{"compound": "CuAlSe2", "space_group": "Pm", "system": "at 0.5 GPa", "method": "MACE-MPA-0+D3(BJ) (machine-learned potential)", "wavenumber of the lowest-lying optical phonon at the Brillouin zone centre (negative if imaginary) [cm-1]": 62.56}
{"compound": "tetragonal AlGa3N4", "space_group": "I-42m", "system": "-1.2% (001) biaxial strain", "method": "DFT-HSE06", "computed band gap E_g [eV]": 3.68, "experiment": "AlGa3N4 (alloy, P63mc): band gap = 3.95 eV (film, 106 nm, 300 K, spectroscopic ellipsometry)"}
{"compound": "tetragonal Cs2F5OSb", "space_group": "I4mm", "method": "DFT-PBEsol", "low-frequency dielectric constant": 6.6}
{"compound": "MnCoPtNi", "space_group": "Pmmm", "method": "DFT-r2SCAN", "computed band gap E_g [eV]": 0.00}
{"compound": "tetragonal Au4BrClK4Rb2", "space_group": "I-4m2", "method": "PBEsol+D3", "average volume per atom [Å3/atom]": 27.5}
{"compound": "cubic Rh4SSc4Te3", "space_group": "P-43m", "method": "PET-OMat-S (machine-learned potential)", "average volume per atom [Å3/atom]": 20.1}
{"compound": "orthorhombic CSn7", "space_group": "Pmm2", "system": "uniaxial strain ∥ [001]: +1.5%", "method": "DFT (LDA)", "D(E) averaged from about 0.2 eV below to about 0.2 eV above E_F [states/eV per atom]": 0.217, "energy relative to the unstrained structure [meV atom⁻¹]": 1.233, "uniaxial stress (+ tensile, − compressive) [GPa]": 0.911}
{"compound": "chalcopyrite BeGeN2", "system": "+1.6% (100) biaxial strain", "method": "DFT (LDA)", "average volume per atom [Å3/atom]": 9.3}
{"compound": "cubic GaIrRuV", "space_group": "F-43m", "method": "DFT-r2SCAN", "E_f [eV per atom]": -0.52}
{"compound": "Ba2CrSbO6", "space_group": "Fm-3m", "method": "PET-OMat-S (machine-learned potential)", "remark": "without LO-TO splitting", "highest phonon wavenumber at q = 0 (without LO–TO splitting) [cm-1]": 711}
{"compound": "Cl", "space_group": "P21/c", "system": "at 3 GPa", "method": "r2SCAN+D3(BJ)", "wavenumber of the lowest-lying optical phonon at the Brillouin zone centre (negative if imaginary) [cm-1]": 96.01}
{"compound": "monoclinic CdMg2O4Zn", "space_group": "Cm", "system": "+0.5% (001) biaxial strain", "method": "HISS", "computed E_g^dir [eV]": 3.814}
{"compound": "OsB", "space_group": "P-6m2", "method": "WC", "D(E) averaged from about 0.2 eV below to about 0.2 eV above E_F [states/eV per atom]": 0.275, "Fermi velocity averaged over the Fermi surface [10⁵ m/s]": 7.252}
{"compound": "SrLaZn2Si2", "space_group": "P-3m1", "method": "MACE-MPA-0 (machine-learned potential)", "Voigt–Reuss–Hill shear modulus [GPa]": 40.46, "polycrystalline Young's modulus (Hill) [GPa]": 97.92, "elastic stiffness c11 [GPa]": 131.6, "elastic stiffness c12 [GPa]": 26.14, "elastic stiffness c13 [GPa]": 30.54, "elastic stiffness c33 [GPa]": 80.45}
{"compound": "rhombohedral PbSnTe2", "space_group": "R3m", "method": "CHGNet 0.3.0 (machine-learned potential)", "remark": "without LO-TO splitting", "highest phonon wavenumber at q = 0 (without LO–TO splitting) [cm-1]": 90, "experiment": "Pb0.5Sn0.5Te (alloy, cubic rocksalt, Fm-3m): highest zone-centre phonon = 41.13 cm⁻¹ (300 K, inelastic neutron scattering)"}
{"compound": "orthorhombic Mg5Pt3", "space_group": "Cmmm", "method": "PET-OMat-S (machine-learned potential)", "Voigt–Reuss–Hill shear modulus [GPa]": 35.06, "polycrystalline Young's modulus (Hill) [GPa]": 93.23, "Poisson's ratio ν_H in the Hill approximation": 0.330, "longitudinal sound velocity v_l (polycrystalline) [km s⁻¹]": 3.985, "transverse elastic wave velocity in the polycrystal [km s⁻¹]": 2.009, "Θ_D (elastic) [K]": 261.4}
{"compound": "tetragonal CsF5Pb2", "space_group": "I4/mmm", "system": "uniaxial strain ∥ [100]: -0.8%", "method": "PET-MAD-S 1.6+D3(BJ) (machine-learned potential)", "average volume per atom [Å3/atom]": 19.0}
{"compound": "Ru3Pt", "space_group": "Pm-3m", "method": "DFT-r2SCAN", "D(E) averaged from about 0.4 eV below to about 0.4 eV above E_F [states/eV per atom]": 1.001, "Voigt–Reuss–Hill shear modulus [GPa]": 201.1, "polycrystalline Young's modulus (Hill) [GPa]": 499.7, "highest Γ-point phonon frequency of the simulation cell [cm-1]": 183.9, "Poisson's ratio ν_H in the Hill approximation": 0.243, "longitudinal sound velocity v_l (polycrystalline) [km s⁻¹]": 6.320}
{"compound": "tetragonal F6Fr3Sc", "space_group": "I4/m", "method": "DFT-r2SCAN", "remark": "without LO-TO splitting", "highest phonon wavenumber at q = 0 (without LO–TO splitting) [cm-1]": 490}
{"compound": "hexagonal Ge2Ir", "space_group": "P6/mmm", "method": "PET-OMat-S (machine-learned potential)", "E_f [eV per atom]": 0.43}
{"compound": "4H-Ag", "space_group": "P63/mmc", "system": "-2% biaxial strain in the (0001) plane", "method": "DFT (LDA)", "remark": "without LO-TO splitting", "highest phonon wavenumber at q = 0 (without LO–TO splitting) [cm-1]": 188}
{"compound": "tetragonal AgLiPdY3", "space_group": "I4/mmm", "method": "BEEF-vdW", "average volume per atom [Å3/atom]": 23.7}
{"compound": "monoclinic BiNa2O4Y", "space_group": "P2/m", "method": "DFT-r2SCAN", "average volume per atom [Å3/atom]": 14.4}
{"compound": "tetragonal AuHfZr2", "space_group": "P4/mmm", "method": "DFT-HSE06", "average volume per atom [Å3/atom]": 21.4}
{"compound": "Na2RbPS4", "space_group": "I-42m", "method": "SG4", "average electron effective mass [m₀]": 0.74}
{"compound": "orthorhombic AlGaYZn2", "space_group": "Imm2", "method": "DFT-r2SCAN", "density ρ [g/cm^3]": 5.837, "mean nearest-neighbor separation [Å]": 2.583, "unit-cell parameter a [Å]": 4.054, "lattice constant b [Å]": 4.072, "c-axis lattice parameter [Å]": 10.90, "average distance from the Y site to its 16 nearest neighbors [Å]": 3.256}
{"compound": "monoclinic sodium nickelate", "space_group": "P21/c", "system": "[100], [010] shear strain component = +3%", "method": "GAM", "D(E) averaged from about 0.2 eV below to about 0.2 eV above E_F [states/eV per atom]": 0.220, "spin polarization ratio near the Fermi energy [%]": 99.26, "maximum spin magnetic moment on a single atom [Bohr magnetons]": 0.703, "experiment": "unstrained NaNiO2 (monoclinic Jahn-Teller distorted layered structure, C2/m): ordered moment = 1 μB (powder, for Ni, neutron diffraction)"}
{"compound": "TaNb3Ni2", "space_group": "Amm2", "system": "-0.8% biaxial strain in the (100) plane", "method": "PET-MAD-S 1.6 (machine-learned potential)", "remark": "without LO-TO splitting", "highest phonon wavenumber at q = 0 (without LO–TO splitting) [cm-1]": 260}
{"compound": "triclinic CuInNiPd", "space_group": "P-1", "method": "SevenNet-0 (machine-learned potential)", "average volume per atom [Å3/atom]": 14.6}
{"compound": "orthorhombic HfInSn", "space_group": "Cmcm", "method": "SevenNet-0 (machine-learned potential)", "incompressibility [GPa]": 83}
{"compound": "rhombohedral KPSn", "space_group": "R3m", "method": "DFT-PBEsol", "hole eff. mass (directional harmonic avg.) [m₀]": 0.401, "Voigt–Reuss–Hill shear modulus [GPa]": 19.06, "polycrystalline Young's modulus (Hill) [GPa]": 47.50, "elastic stiffness c11 [GPa]": 68.03, "elastic stiffness c12 [GPa]": 21.28}
{"compound": "rhombohedral CsF2K", "space_group": "R-3m", "method": "SCAN+rVV10", "average volume per atom [Å3/atom]": 22.1}